DFT results

LaSF (Pnma), Se substituting for S, 25% Se
functional: HSE06
calculated largest spacing between adjacent energy levels near the Fermi level: 3.878 eV
calculated E_gap (HOMO-LUMO): 3.878 eV
experiment: undoped LaSF (P4/nmm): optical gap = 2.8 eV (at an unstated temperature)

mercury zinc selenide (Hg5Zn2Se7) (P1, no. 1), S dopant on a Se site (site 2 of 4), site fraction 1/14
functional: HSE06
calculated largest spacing between adjacent energy levels near the Fermi level: 0.571 eV
calculated E_gap (HOMO-LUMO): 0.571 eV

tungsten molybdenum sulfide (WMo2S6), Sc dopant on a W site in a sheet, site fraction 1/4
functional: HSE06
calculated largest spacing between adjacent energy levels near the Fermi level: 0.891 eV
calculated E_gap (HOMO-LUMO): 0.000 eV

MgHgS2 (P1), Zn substituting for Mg (site 1 of 2), 1 in 8
functional: HSE06
calculated largest spacing between adjacent energy levels near the Fermi level: 1.987 eV
calculated E_gap (HOMO-LUMO): 1.987 eV

Al5B2N7 (R3m, no. 160), Si dopant on a B site (site 2 of 2), 25% Si doping
functional: HSE06
calculated largest spacing between adjacent energy levels near the Fermi level: 1.330 eV
calculated E_gap (HOMO-LUMO): 0.000 eV

Ga5Al3Sb8 (Pm), B substituting for Al (site 2 of 2), 1 in 6
functional: PBEsol
calculated largest spacing between adjacent energy levels near the Fermi level: 0.267 eV
calculated E_gap (HOMO-LUMO): 0.267 eV

ordered Mg0.25Cd0.75S0.375Se0.625 (Cm, no. 8)
functional: PBE0-1/3
calculated largest spacing between adjacent energy levels near the Fermi level: 3.214 eV
calculated E_gap (HOMO-LUMO): 3.214 eV

ordered In0.25Al0.75P (P-4m2, no. 115), Sn dopant on an In site, site fraction 1/4
functional: PBE0
remark: doubtful: differences from other cells or methods may come from unequal k-meshes, smearings or other settings
calculated largest spacing between adjacent energy levels near the Fermi level: 2.284 eV
net magnetic moment of the simulation cell (spin only): 0.000 μ_B
max. atomic spin moment m_s: 0.000 μ_B

ordered Sc0.5Ga0.5N (R-3m, no. 166)
functional: GW (G0W0@PBE)
calculated largest spacing between adjacent energy levels near the Fermi level: 2.485 eV
calculated E_gap (HOMO-LUMO): 2.485 eV

Sn2OF2 (C2/m), neutral O vacancy, 30-atom cell
functional: HSE06
calculated largest spacing between adjacent energy levels near the Fermi level: 1.853 eV
calculated E_gap (HOMO-LUMO): 1.853 eV

α-GaCuO2
functional: mTASK
calculated largest spacing between adjacent energy levels near the Fermi level: 1.708 eV
calculated E_gap (HOMO-LUMO): 1.708 eV
experiment: band gap = 2.55 eV (powder, optical absorption)

In6P5As (Pm, no. 6), Si dopant on a P site (site 2 of 5), site fraction 1/10
functional: HSE06
calculated largest spacing between adjacent energy levels near the Fermi level: 0.888 eV
calculated E_gap (HOMO-LUMO): 0.000 eV

scandium zinc bismuth oxide (ScZn2BiO6) (R3, no. 146)
functional: r2SCAN+D3(BJ)
calculated largest spacing between adjacent energy levels near the Fermi level: 2.498 eV
calculated E_gap (HOMO-LUMO): 1.790 eV

barium nickel oxide (BaNiO3) (P6_3mc, no. 186), P dopant on a Ni site, 25% P doping
functional: PBEsol
calculated largest spacing between adjacent energy levels near the Fermi level: 0.901 eV
calculated E_gap (HOMO-LUMO): 0.000 eV

SnCdCu2S2Se2 (C2, no. 5), Pb dopant on a Sn site, site fraction 1/4
functional: r2SCAN
calculated largest spacing between adjacent energy levels near the Fermi level: 0.534 eV
calculated E_gap (HOMO-LUMO): 0.000 eV

ZrCl2I2 (P2/c, no. 13), Se dopant on a Cl site, site fraction 1/12
functional: rVV10
calculated largest spacing between adjacent energy levels near the Fermi level: 1.392 eV
calculated E_gap (HOMO-LUMO): 0.200 eV

magnesium niobium oxide (Mg3Nb6O11) (P-3m1, no. 164)
functional: BEEF-vdW
calculated largest spacing between adjacent energy levels near the Fermi level: 0.296 eV
calculated E_gap (HOMO-LUMO): 0.296 eV

ordered In0.4Ga0.6P (I-4m2, no. 119), neutral Ga monovacancy (site 2 of 2), 30 atoms per supercell
functional: r2SCAN
calculated largest spacing between adjacent energy levels near the Fermi level: 0.866 eV
calculated E_gap (HOMO-LUMO): 0.000 eV
experiment: In0.4Ga0.6P (alloy, F-43m): band gap = 1.85 eV (approximate, 30-35 nm film made by In ion implantation into GaP(111) and annealing)

baddeleyite-type TaNO, Ru dopant on a Ta site, site fraction 1/8
functional: r2SCAN
calculated largest spacing between adjacent energy levels near the Fermi level: 0.737 eV
calculated E_gap (HOMO-LUMO): 0.331 eV
experiment: undoped TaNO (P21/c): band gap = 2.5 eV

yttrium scandium aluminum nitride (Y3Sc2Al2N7) (R-3m, no. 166), Lu dopant on an Y site (site 2 of 2), site fraction 1/9
functional: HSE06
remark: doubtful: the cell isn't fully relaxed
calculated largest spacing between adjacent energy levels near the Fermi level: 1.103 eV
calculated E_gap (HOMO-LUMO): 1.103 eV

calcium thallium mercury fluoride (CaTl2HgF6) (P1, no. 1), neutral Tl monovacancy (6-fold site), 30 atoms per supercell
functional: DD-r2SCANH
remark: doubtful
calculated largest spacing between adjacent energy levels near the Fermi level: 3.045 eV

β-NbBiO4, Sr dopant on a Bi site (6-fold site), 25% Sr doping
functional: DD-r2SCANH
calculated largest spacing between adjacent energy levels near the Fermi level: 2.503 eV
calculated E_gap (HOMO-LUMO): 1.147 eV
net magnetic moment of the simulation cell (spin only): 1 μ_B
max. atomic spin moment m_s: 0.194 μ_B
experiment: NbBiO4 (P-1): optical gap = 3.36 eV (at an unstated temperature, by diffuse reflectance, on a polycrystal)

SnCdAsSb (Cc, no. 9), Zn dopant on a Cd site, site fraction 1/8
functional: HISS
calculated largest spacing between adjacent energy levels near the Fermi level: 0.554 eV
calculated E_gap (HOMO-LUMO): 0.554 eV

ordered Sc0.125In0.125Al0.75N (C2/m, no. 12), neutral native N interstitial, 32 atoms per supercell
functional: TM
calculated largest spacing between adjacent energy levels near the Fermi level: 0.400 eV
calculated E_gap (HOMO-LUMO): 0.000 eV